Simulation summary

post-perovskite calcium stannate, +2% uniaxial strain along [100] by r2SCAN → lattice constant a 3.186 Å, lattice constant b 10.30 Å, lattice constant c 7.523 Å, density 5.562 g/cm³, mean distance to the nearest neighbour 2.131 Å, shortest distance from Sn to its first shell of neighbours 2.047 Å; vs observed: unstrained CaSnO3 (perovskite type, Pnma): density = 5.572 g/cm³ (X-ray cell volume)
YScCTe (P-6m2) by HSE06 → lowest optical phonon at the zone centre (negative if imaginary) 76.84 cm⁻¹
zinc-blende beryllium oxide, -1% biaxial strain in the (110) plane by MS-B86bl → energy relative to the unstrained cell 2.469 meV/atom, mean in-plane stress, positive in tension -5.239 GPa
zinc-blende boron arsenide, -2% uniaxial strain along [001] by G0W0+BSE → refractive index at 589 nm with excitons 3.355; vs observed: unstrained BAs (F-43m): refractive index = 3.29 (at 657 nm, Fabry-Perot interference)
TaTiW2 (Imm2) by r2SCAN → phonon-limited resistivity at 300 K 15.7 μΩ cm
ordered In$_{0.2}$Ga$_{0.8}$As (Imm2, no. 44) by optB88-vdW (remark: doubtful: it includes the strain energy of another functional's geometry) → energy of formation -0.29 eV/atom
VP$_{2}$ (vanadium diphosphide) (C2/m, no. 12), -0.8% uniaxial strain along [001] by HSE06 → volume 13.2 Å³/atom
HfAg$_{2}$Zn (Fm$\bar{3}$m, no. 225) by HSE06 (remark: without LO-TO splitting) → top optical phonon 151 cm-1
RbCuSe (I4/mmm) by r2SCAN+D3(BJ)-ATM → static permittivity 5.9
Pt$_{5}$Cu (P$\bar{6}$2m, no. 189) by EAM (force field) → lowest optical phonon at the zone centre (negative if imaginary) 75.35 cm⁻¹
ordered HgBr$_{1.5}$I$_{0.5}$ (Cm, no. 8), at 1 GPa by HSE06+D3 → calculated band gap 2.74 eV
chalcopyrite silver gallium telluride by r2SCAN → volume 30.7 Å³/atom; vs observed: volume = 29.51 Å³/atom (diffraction)
ordered GaSb$_{0.875}$As$_{0.125}$ (F$\bar{4}$3m, no. 216) by PBEsol → mean lattice thermal conductivity at 300 K 19.84 W/(m K), mean lattice thermal conductivity at 300 K with a single isotope of each element 20.16 W/(m K)
Cs2NaRhCl6 (Fm-3m) by HSE06 → calculated band gap 2.89 eV
ordered Cd$_{0.2}$Hg$_{0.8}$Se$_{0.2}$Te$_{0.8}$ (R3m, no. 160), +4.5% biaxial strain in the (11-20) plane by r2SCAN+D3(BJ) → volume 35.2 Å³/atom
yttrium hafnate pyrochlore by SCAN+rVV10 → energy of formation -4.00 eV/atom
Ti$_{3}$Ir$_{2}$Pt (P4/mmm, no. 123), +2.4% biaxial strain in the (001) plane by PBEsol → density of states within about 0.2 eV of the Fermi level 1.095 states/eV per atom, energy relative to the unstrained cell 16.80 meV/atom, mean in-plane stress, positive in tension 5.839 GPa
RuPd$_{5}$ (P$\bar{6}$2m, no. 189) by MACE-MPA-0 (machine-learned potential) → lowest optical phonon at the zone centre (negative if imaginary) 75.14 cm⁻¹
La$_{4}$Ga$_{2}$O (I4/mmm, no. 139) by HSE03 → volume 27.9 Å³/atom
ordered ZnS$_{0.5}$Te$_{0.5}$ (P$\bar{4}$m2, no. 115), +0.8% uniaxial strain along [001] by DD-PBE0 → calculated band gap 1.76 eV; vs observed: unstrained ZnS0.5Te0.5 (alloy): band gap = 2.36 eV
BaCu2GeS4 (P3121), +0.8% biaxial strain in the (0001) plane by PBEsol (remark: doubtful) → mean electronic relative permittivity 8.469, long-wavelength refractive index (mean over directions) 2.910
ordered CdSn$_{0.5}$Ge$_{0.5}$P$_{2}$ (I$\bar{4}$, no. 82), +3.6% biaxial strain in the (100) plane by PBEsol → volume 24.3 Å³/atom
LaPt2Ge2 (I4/mmm), on the lattice of LaNi2Ge2 by HISS+SOC → calculated band gap 0.00 eV; vs observed: unstrained LaPt2Ge2 (P21/c): band gap = 0 eV (a metal, no gap)
AgHfZn$_{4}$ (P6/mmm, no. 191) by r2SCAN → energy of formation -0.15 eV/atom